* Ga2TeSe (C2/m), sheet, 1 layer: HSE06+D3(BJ) calculated smallest direct gap 2.396 eV; vs experimental value: GaTe0.5Se0.5 (alloy, monoclinic, C2/m): band gap = 1.8 eV (nanostructure, photoluminescence)
* SnGeSTe (Pm), sheet, 2 layers: HSE06 calculated smallest direct gap 1.009 eV, hole mass (harmonic mean over directions) 0.198 m_e
* CsRbPdSe2 (No. 44), (010) facet, 15.2 Å thick layer: HSE12 calculated smallest direct gap 2.148 eV
* Pb4Cd2S3Se3 (No. 12), (010) facet, 18.5 Å thick layer: PBEsol calculated smallest direct gap 0.569 eV